Simulation summary

Within G0W0 with spin-orbit coupling, ordered CdTe0.75S0.25 (space group Pmm2) is found to have a calculated VBM–CBM gap of 1.4 eV.
Within GW (G0W0 from r2SCAN), X2-Sc2SiO5 (space group C2/c) (start: r²SCAN) is found to have a calculated VBM–CBM gap of 7.5 eV.
Within GW (G0W0 from r2SCAN), Li5AlSi2O8 (space group P2_1) is found to have a calculated VBM–CBM gap of 8.3 eV.
Ba7SrGa32O56 (space group C2) was studied in HSE06, where its calculated VBM–CBM gap equals 4.2 eV.
Within r2SCAN+rVV10, 1T-SnSe2 (space group P-3m1) is found to have a calculated VBM–CBM gap of 0.9 eV. Experiment gives SnSe2 (P-3m1) a band gap of 1.23 eV (piezoreflectance and absorption).
Zr2V3Si4 (space group Pnma) was studied in r2SCAN, where its calculated VBM–CBM gap equals 0.0 eV.
Within r2SCAN, LuPdGa2 (space group Cmcm) is found to have a calculated VBM–CBM gap of 0.0 eV.
Within HSE06, barium metatantalate (BaTa2O6) (space group Pbam) is found to have a calculated VBM–CBM gap of 4.5 eV. In experiments on BaTa2O6 (orthorhombic), the band gap is 4.1 eV.
Ta2Co (space group I4/mcm) was studied in r2SCAN+rVV10, where its calculated VBM–CBM gap equals 0.0 eV. Experiment gives it a band gap of 0 eV (C16, a metal, no gap).
Within HSE06+D3, MgIn2Te2S2 (space group R-3m) is found to have a calculated VBM–CBM gap of 2.1 eV.
Within HSE06, ZrSiO4 (space group I41/amd) is found to have a calculated VBM–CBM gap of 6.5 eV. In the lab, it shows a band gap of 6.5 eV (body-centred tetragonal, approximate).
Within HSEsol, Tl24SrZn7Cl40 (space group I-4m2) is found to have a calculated VBM–CBM gap of 3.8 eV.
Within HSE06, KNaGeO3 (space group Pna2_1) is found to have a calculated VBM–CBM gap of 5.0 eV.
Within r2SCAN, B2 YIr (space group Pm-3m) is found to have a calculated VBM–CBM gap of 0.0 eV.
chalcopyrite zinc germanium diarsenide was studied in HSE06, where its calculated VBM–CBM gap equals 1.0 eV. When it is measured, the band gap is 1.15 eV.
Within HSE06, CdMnSnO4 (space group Imma) is found to have a calculated VBM–CBM gap of 0.8 eV.
YAgW2O8 (space group C2/m) was studied in HSE06, where its calculated VBM–CBM gap equals 4.5 eV.
Within r2SCAN+rVV10, NbFeSb (space group F-43m) is found to have a calculated VBM–CBM gap of 0.7 eV. When NbFeSb (F-43m) is measured, the band gap is 0.41 eV (room-temperature FTIR reflectance).
Within HSE06, AgMg2GaS4 (space group I-42m) is found to have a calculated VBM–CBM gap of 3.3 eV.
Within HSE06, AgAlSnSe4 (space group I-4) is found to have a calculated VBM–CBM gap of 2.1 eV. Measurements on AgAlSnSe4 (tetragonal) find a band gap of 1.85 eV.
Within r2SCANh, B20 osmium monosilicide is found to have a calculated VBM–CBM gap of 1.1 eV. Experiment gives OsSi (P213) a band gap of 0.34 eV (cubic FeSi type, 300 K).
ZrTi2 (space group P6/mmm) was studied in LDA, where its calculated VBM–CBM gap equals 0.0 eV.
Hf14ZrVO32 (space group P1) was studied in HSE06, where its calculated VBM–CBM gap equals 3.1 eV.
Within r2SCAN, Ra2SiS4 (space group Pnma) is found to have a calculated VBM–CBM gap of 3.7 eV.
ScNi2Ge (space group P6_3/mmc) was studied in r2SCAN, where its calculated VBM–CBM gap equals 0.0 eV.
Within HSE06, Sc4Ti3SnO14 (space group R-3m) is found to have a calculated VBM–CBM gap of 4.3 eV.
Ag2In2SeS3 (space group C2) was studied in HSE06, where its calculated VBM–CBM gap equals 1.4 eV.
RaLaAuS3 (space group Cmcm) was studied in HSE06, where its calculated VBM–CBM gap equals 2.6 eV.
Within GW (G0W0 from HSE06), Mg8In7SbSe16S4 (space group P3m1) (start: HSE06) is found to have a calculated VBM–CBM gap of 1.4 eV.
hafnium dioxide (HfO2) (space group P-43m) (no spin) was studied in r2SCAN0, where its calculated VBM–CBM gap equals 7.2 eV. Experiment gives HfO2 (phase not stated) a band gap of 5.8 eV (approximate).
Within HSE06, Ba2Sb2O7 (space group P-1) is found to have a calculated VBM–CBM gap of 3.4 eV.
Within HSE06, YInN2 (space group Pmma) is found to have a calculated VBM–CBM gap of 1.4 eV.